Computed values

Formula	Symmetry	System	Functional	Result	expt.
tetragonal Rb2CaMgSb2	P-4m2, #115	-	r2SCAN meta-GGA	enthalpy of formation -0.86 eV/atom	-
trirutile-type MgTa2O6	-	+1.5% isotropic strain within the (001) plane	HSE06 hybrid DFT	calculated direct gap Eg,dir 4.378 eV	MgTa2O6 (P42/mnm): optical gap 4.28 eV (at an unstated temperature, from the absorption edge in transmission, on a single crystal)
monoclinic BiNbO4	C2/c, #15	biaxially strained by +2% in the (001) plane, cell otherwise fixed	HSE06+BSE	lowest direct exciton binding energy 0.347 eV; energy of the first bright exciton 3.665 eV; n(589 nm) with excitonic effects 2.592	-
hexagonal Hf2GeN	P6_3/mmc, #194	-	SevenNet-0 (machine-learned potential)	K0 131 GPa	-